DFT results

VH(1 1 0) (Cccm, #66), alternative termination by DFT (r2SCAN) → γ_surf 2.33 J/m2
Sr3Sn4S5 (R-3m) by hybrid DFT (HSE06) → calculated direct gap E_g^dir 0.75 eV
TiVO3 (R3c, #161) by DFT (r2SCAN) → mean atomic volume 10.2 Å³/atom
zinc-blende MgTe by hybrid DFT (HSE06) → calculated E_gap 3.28 eV; vs experiment: band gap = 3.5 eV (quoted in the Experimental column of Table 1)
BaSnO2 (Cc) by DFT (r2SCAN) → bulk modulus K 54 GPa
K2PrSbS4 (C2) by r²SCAN+rVV10 (remark: 4f moments left out) → magnetization M 0.00 Bohr magnetons per atom
antiperovskite Ba3SnO (Pm-3m) by r²SCAN's bands fitted to HSE06's (with spin-orbit coupling) → HSE06+SOC band gap of the bands used (negative for band overlap) 0.04 eV
Rb2Sn2O3 (Pmmn, #59) by TASK → calculated direct–fundamental bandgap difference (TASK) 0.00 eV
TaOCl3 (P63/m, #176) by r²SCAN+rVV10 → E_form -2.02 eV per atom; vs experiment: TaOCl3 (phase not stated): formation enthalpy = -213.3 kcal/mol (298 K)
V2Se (P4/nmm) by r²SCAN+rVV10 → mean atomic volume 15.9 Å³/atom
Fe2GeO5 (Imm2, #44), temperature: 300 by Boltzmann equation in r²SCAN+U (remark: without scattering by spins) → κ_l,avg (300 K, phonon BTE, r2SCAN+U) 17.35 W/(m K), lattice thermal conductivity κ_l along the lowest-conductivity direction, calculated with r²SCAN+U at 300 K 10.55 W/(m K), maximum-to-minimum directional phonon thermal conductivity ratio at 300 K from r²SCAN+U 2.9
TlSbS2 (C2/c, #15) by hybrid DFT (HSE06) → calculated E_gap 1.56 eV; vs experiment: TlSbS2 (P-1): band gap = 1.67 eV (direct)